Simulation summary

Be₂Hf₂AlSb (P-6m2), (0001) biaxial strain, ε = -1.6% / LDA / electronic density of states near the Fermi level (within about 0.2 eV) 0.141 states/eV per atom / strain energy 6.724 meV/atom / mean in-plane normal stress in the tension-positive convention -4.420 GPa
Ta₂MoReS₈ (Cm), biaxially strained by +2.4% in the (100) plane, cell otherwise fixed / r2SCAN+D3(BJ) (remark: doubtful) / electronic density of states near the Fermi level (within about 0.4 eV) 0.223 states/eV per atom
Nb3WO8 (C2/m), +0.75% uniaxial strain along [010] / SevenNet-0 (machine-learned potential) (remark: doubtful: it relaxed to a cell whose proportions differ from the given one's by over 8%) / strain energy 0.214 meV/atom / stress along the uniaxial loading direction (positive for tension) 0.772 GPa
Pb₂HfRuO₆ (C2/m) / PBE / electronic density of states near the Fermi level (within about 0.2 eV) 0.310 states/eV per atom / spin polarization near E_F -98.32 % / maximum local spin moment 1.063 μB
AgBr (Cmcm) / PET-OMAD-S (machine-learned potential) / atomic volume 21.9 Å³ per atom; vs observed: AgBr (Fm-3m): volume = 24.07 Å³/atom (diffraction)
InGaS2 (P-6m2), at 1.5 GPa / PBE+D3(BJ) (remark: doubtful) / direction-averaged optical dielectric constant 7.173
LiCuS (F-43m), pressure: 8 GPa / PET-OMAD-S (machine-learned potential) / atomic volume 12.5 Å³ per atom
Au₂BiSbSe₄ (Cc), in the unit cell of Au₂BiSbS₄ / PBE / electron band mass 0.57 m0
WMoSi₄ (C2/m), under uniaxial strain of +3% in the [001] direction, other dimensions fixed / PBEsol / calculated energy gap 0.00 eV
anatase-type zirconium dioxide, biaxially strained by +3% in the (001) plane, cell otherwise fixed / GW (G0W0@PBE) / calculated energy gap 5.30 eV; vs observed: unstrained ZrO2 (phase not stated): band gap = 5.6 eV (nominal reported gap)
GeSi₂O₆ (C2) / PET-OMat-S (machine-learned potential) / atomic volume 13.6 Å³ per atom
Ru9Rh (P-6m2) / PET-OMat-S (machine-learned potential) / elastic stiffness constant C44 141.1 GPa / Hill-averaged Poisson ratio 0.259 / polycrystalline longitudinal sound velocity 6.479 km/s / S-wave velocity of the polycrystalline material 3.697 km/s / Θ_D (elastic) 510.1 K
lead(II) chloride, atomically thin sheet / PBEsol / mean 2D Young's modulus 15.59 N/m
HgZnSiTe₄ (I-4) / PET-OMAD-S (machine-learned potential) / VRH shear modulus G 13.39 GPa / E_Hill 34.58 GPa / elastic stiffness constant C11 41.56 GPa / elastic stiffness constant C12 13.99 GPa / elastic stiffness constant C13 25.08 GPa / elastic stiffness constant C33 38.85 GPa
Ge₄SSe₃ (Pmm2) / r2SCAN+rVV10 (remark: doubtful: it includes the strain energy of another functional's geometry) / ΔH_f -0.18 eV atom⁻¹
SrAl₂ZrO₆ (P4/mmm) / LDA / electron band mass 0.58 m0
BaSrHfTiO₆ (F-43m), (001) biaxial strain, ε = -0.75% / mBJ / calculated minimum direct band gap 3.610 eV
lanthanum yttrium oxide (P3m1), (10-10) biaxial strain, ε = +1.5% / HSE06@PBE / calculated minimum direct band gap 6.332 eV
BaAl₂TiO₆ (R32) / SevenNet-l3i5 (machine-learned potential) / ΔH_f -2.66 eV atom⁻¹
Mg₂CdZn₃Se₆ (P3m1), (11-20) biaxial strain, ε = -1% / PBE0@PBE / calculated energy gap 2.81 eV
P-gold monobromide, (001) biaxial strain, ε = +1.6% / PBE+D3(BJ) / a 4.272 angstrom / lattice constant c 12.09 angstrom / mass per unit volume 8.336 g/cm^3 / average nearest-neighbour interatomic distance 2.476 angstrom / shortest bond length from Au to its first coordination sphere 2.476 angstrom / maximum distance from Au to its first-shell neighbors 2.476 angstrom; vs observed: unstrained AuBr (P42/ncm): a = 4.296, c = 12.146 Å (diffraction); unstrained AuBr (tetragonal): density = 8.2 g/cm³ (298 K)
Ba₂SnTiO₆ (Fm-3m), (001) biaxial strain, ε = +2% / vdW-DF-C09 (remark: without LO-TO splitting) / top zone-centre optical mode 732 cm⁻¹
Mg₂TiSiO₆ (R3), -2.4% uniaxial strain parallel to [11-20] / PBEsol / lattice constant c 13.17 angstrom / mass per unit volume 3.983 g/cm^3 / average nearest-neighbour interatomic distance 1.842 angstrom / shortest bond length from Si to its first coordination sphere 1.738 angstrom / maximum distance from Si to its first-shell neighbors 1.917 angstrom / average transverse strain 0.717 %
ScAl₂B₅N₈ (Cm) / PBEsol / ΔH_f -1.00 eV atom⁻¹